First-principles data

MnCoB2 (Pmn21) (-1% uniaxial strain along [100]) was studied in GGA-PBEsol, where its magnetic moment per atom equals 0.47 μB per atom. In the lab, unstrained Co0.5Mn0.5B (alloy, Pnma) shows a saturation moment per atom of 0.4245 μB (VSM).
Within GGA-PBEsol, MoCr<sub>3</sub>O<sub>8</sub> (P2/m, monoclinic) ([001] axis strained uniaxially by -1.6%) is found to have a magnetic moment per atom of 0.59 μB per atom.
Within r2SCAN meta-GGA, Rb<sub>3</sub>Co<sub>2</sub>O<sub>4</sub> (Cmcm, orthorhombic) is found to have a magnetic moment per atom of 0.33 μB per atom.
Fe<sub>3</sub>TeO<sub>6</sub> (R3, rhombohedral) was studied in PBE+U, where its magnetic moment per atom equals 0.40 μB per atom.
TiWCo<sub>4</sub> (F-43m, cubic) was studied in r2SCAN meta-GGA, where its magnetic moment per atom equals 1.11 μB per atom.
Pb<sub>2</sub>FeO<sub>3</sub>F (P4/nmm, tetragonal) was studied in PBE+U, where its magnetic moment per atom equals 0.00 μB per atom.
Within r2SCAN meta-GGA, Na<sub>2</sub>FeO<sub>4</sub> (Cmcm, orthorhombic) is found to have a magnetic moment per atom of 0.29 μB per atom.
Within DFT-LDA, Co<sub>3</sub>RuSi<sub>4</sub> (R3, rhombohedral) is found to have a magnetic moment per atom of 0.00 μB per atom.
AgFeZrO<sub>4</sub> (Pnma, orthorhombic) was studied in r2SCAN meta-GGA, where its magnetic moment per atom equals 0.00 μB per atom.
Ni<sub>7</sub>ZnO<sub>8</sub> (Amm2, orthorhombic) was studied in PBE+U, where its magnetic moment per atom equals 0.12 μB per atom.
Within r2SCAN+rVV10, Ni<sub>2</sub>AuAg (C2/m, monoclinic) (FM ordering) is found to have a magnetic moment per atom of 0.31 μB per atom.
Within r2SCAN+rVV10, Mg<sub>2</sub>CuZnO<sub>4</sub> (P4/mmm, tetragonal) (with the lattice vectors of Mg<sub>2</sub>CdZnO<sub>4</sub>) is found to have a magnetic moment per atom of 0.03 μB per atom.